Calculated properties

1. tin germanide SnGe in #51: r²SCAN volume 28.9 Å³/atom
2. Ir-Cu-Al compound IrCuAl2 in #67: PBE volume 13.6 Å³/atom
3. nickel germanide Ni2Ge in #194: PBEsol volume 11.4 Å³/atom
4. HgSSeZn in #156: MACE-MPA-0 (machine-learned potential) volume 25.2 Å³/atom
5. B1 HfN: PBE volume 11.7 Å³/atom [observed: volume = 11.53 Å³/atom (diffraction)]
6. Ge3N8Si3 in #174: MACE-MPA-0 (machine-learned potential) volume 11.6 Å³/atom
7. zirconium niobium nitride ZrNbN2 in #123: SevenNet-0 (machine-learned potential) volume 11.8 Å³/atom
8. Ga3O7P in #160: SevenNet-0 (machine-learned potential) volume 11.5 Å³/atom [observed: volume = 11.06 Å³/atom (293 K, diffraction)]